DFT results

Crystal & Symmetry & Case & measured & Theory & Remark & Result \\
\hline
tetragonal In$_{2}$AuBaGe & I4mm & - & - & DFT (LDA) & - & DOS near E$_{F}$ (about ±0.2 eV) 0.338 states/eV per atom \\
rhombohedral Mo$_{2}$VTi$_{2}$ & R$\bar{3}$m & - & - & DFT (LDA) & - & DOS near E$_{F}$ (about ±0.2 eV) 1.294 states/eV per atom \\
Pb3SnS4 & C2/m & +0.75% biaxial strain in the (001) plane & - & SevenNet-l3i5 (machine-learned potential) & without LO-TO splitting & highest Γ-point phonon frequency 232 cm^-1 \\
GeO2 & I-4m2 & - & GeO2 (P42/mnm): volume = 9.20 Å³/atom (diffraction) & PET-OMAD-S (machine-learned potential) & - & volume per atom 17.2 Å³/atom \\
orthorhombic RuNiSrSiGe & C222$_{1}$ & - & - & rSCAN & doubtful: it includes the strain energy of another functional's geometry & formation energy per atom -0.59 eV/atom \\
rhombohedral Cd$_{4}$SSe$_{3}$ & R3m & ε$_{biax}$ = -1% in the (0001) plane & - & DFT-PBEsol & without LO-TO splitting & highest Γ-point phonon frequency 275 cm^-1 \\
trigonal ZrSSe & P3m1 & ε$_{biax}$ = +1% in the (0001) plane & - & DFT (LDA) & - & elastic strain energy 1.733 meV per atom; average of the two in-plane principal stresses (tension taken as positive) 1.485 GPa \\
CaNiSi2 & R-3m & - & - & MS1 & - & volume per atom 17.6 Å³/atom \\
In2Ga2PAs3 & P3m1 & - & - & DFT (LDA) & - & volume per atom 24.2 Å³/atom \\
tetragonal Mo$_{3}$Ta$_{2}$Ti & P4/mmm & - & - & DFT-HSE06 & - & DOS near E$_{F}$ (about ±0.2 eV) 0.887 states/eV per atom; elastic constant C$_{11}$ 314.4 GPa; elastic constant C$_{12}$ 154.5 GPa; elastic constant C$_{13}$ 199.6 GPa; elastic constant C$_{33}$ 270.9 GPa; elastic constant C$_{44}$ -9.21 GPa \\
tetragonal Al$_{5}$Pd & I4/mcm & - & - & DFT-PBEsol & - & DOS near E$_{F}$ (about ±0.4 eV) 0.275 states/eV per atom \\
Hg4SSe3 & Pm & - & - & HISS & - & electron effective mass 0.03 m₀ \\